Computed values

r2SCAN gives theta-TaN [P-6m2] (+2.4% uniaxial strain along [0001]) a lowest zone-center optical phonon frequency (negative if imaginary) of 506.1 cm⁻¹.
LDA predicts that MnI2 [C2/m] has a V/N of 30.9 Å^3/atom.
rSCAN predicts that Bi [Im-3m] has a V/N of 31.1 Å^3/atom. When Bi (R-3m) is measured, the volume is 35.07 Å³/atom (78 K, diffraction).
PBEsol predicts that HfTa2 [Fd-3m] (remark: without LO-TO splitting) has a maximum zone-center phonon frequency (no LO-TO splitting) of 238 cm⁻¹.
MACE-MPA-0 (machine-learned potential) gives K2CoSe2 [Ibam] (remark: not the ground state) a formation energy per atom of -0.75 eV/atom.
PBEsol predicts that aluminum nitride (+1% strain applied along the [1-100] axis) has a lattice parameter along the a axis of 3.135 Å, a lattice parameter c of 4.973 Å, a D_calc of 3.238 g/cm3, an average nearest-neighbor distance of 1.894 Å, a d_min(Al–first shell) of 1.894 Å and a longest Al bond length in the first coordination shell of 1.905 Å. As measured, unstrained AlN (P63mc) has a density of 3.255 g/cm³. As measured, unstrained AlN (wurtzite, P63mc) has a = 3.11, c = 4.98 Å (298 K, ultrafine powder, X-ray diffraction).
BLYP gives SrTiZn6Ge3 [P-6] a formation energy per atom of -0.20 eV/atom.
PET-OMat-S (machine-learned potential) predicts that CoPtGeSi [Pm] has a bulk modulus B0 of 163 GPa.
PBEsol predicts that Hf4Zr4C3N5 [Cm] has a V/N of 11.9 Å^3/atom.
PW91 gives SnC3 [P-4m2] (+1.6% strain applied along the [001] axis) a calculated energy band gap of 0.19 eV.
SevenNet-l3i5 (machine-learned potential) gives TiNbVN3 [Imm2] a lowest zone-center optical phonon frequency (negative if imaginary) of 124.5 cm⁻¹.
Tersoff (force field) predicts that B3 zinc oxide (biaxial ε∥ = -4.5%, (110) plane) (remark: without LO-TO splitting) has a maximum zone-center phonon frequency (no LO-TO splitting) of 753 cm⁻¹. Experiment gives ZnO (P63mc) a highest zone-centre phonon of 552 cm⁻¹ (the silent B1 mode, at 10 K, by inelastic neutron scattering, on a single crystal).